First-principles data

CdHgO2 [P4/mmm], +2.25% uniaxial strain along [100]; DFT (PBE); cell volume per atom 14 A^3/atom; vs experiment: unstrained CdHgO2 (C2/m): volume 15.04 Å³/atom (diffraction)
HgMg3S2Se2 [No. 35]; r2SCAN+D3(BJ); conduction-band effective mass 0.20 mₑ
ZrTiN2 [No. 166], +2% biaxial strain in the (0001) plane; DFT (PBEsol); relative change in the (0001) interplanar spacing -1.579 %
Hf2GeSiO8 [No. 82]; HSE06@PBE; calculated band gap 6.6 eV
La3ScIn4 [I4mm]; DFT (PBEsol); cell volume per atom 27 A^3/atom
SnGeSi2S8 [No. 143]; DFT (r2SCAN); cell volume per atom 31 A^3/atom
ZrCuSiAs [No. 129], +2% biaxial strain in the (001) plane, other dimensions held; DFT (r2SCAN); mean distance to the closest neighbouring atom 2.624 Å; distance from copper to the closest atom in its first coordination shell 2.522 Å; maximum first-shell bond length around copper 2.633 Å
Al4PAs3 [No. 121]; DFT (r2SCAN); formation enthalpy -0.7 eV per atom
WReSe4 [P-6m2]; DFT (LDA); DOS near EF (about ±0.2 eV) 0.576 states/eV per atom; max. atomic spin moment ms 0.000 μB
SiGeC2 [No. 187], -1.5% biaxial strain in the (10-10) plane; GFN1-xTB (tight binding); energy difference ΔE with respect to the unstrained lattice 4.132 meV atom⁻¹; average of the two in-plane principal stresses (tension taken as positive) -2.453 GPa
PbCdSSe [Pmm2]; PET-OMat-S (machine-learned potential); G_VRH 15.26 GPa; E_Hill 38.91 GPa
SiGe2N4 [P21/m], +2% biaxial strain in the (010) plane; DFT (PBEsol); energy difference ΔE with respect to the unstrained lattice 12.72 meV atom⁻¹; average of the two in-plane principal stresses (tension taken as positive) 8.704 GPa
AlB2N3 [No. 156]; rVV10 (remark: doubtful: the average over energy may be far from the value at the Fermi level itself, and can even change the other way); DOS near EF (about ±0.4 eV) 0.182 states/eV per atom
rock-salt lead telluride, -1.5% uniaxial strain along [111]; CHGNet 0.3.0 (machine-learned potential); lowest optical phonon frequency at Γ (imaginary shown as negative) 25.04 1/cm
ZrAl3 [I4/mmm], on the lattice of TiAl3; PET-OMAD-S (machine-learned potential) (remark: without LO-TO splitting); highest optical phonon frequency at Γ 379 1/cm
beta-Li3N [P63/mmc], +1.5% biaxial strain in the (10-10) plane; DFT (LDA); energy difference ΔE with respect to the unstrained lattice 1.538 meV atom⁻¹; average of the two in-plane principal stresses (tension taken as positive) 2.512 GPa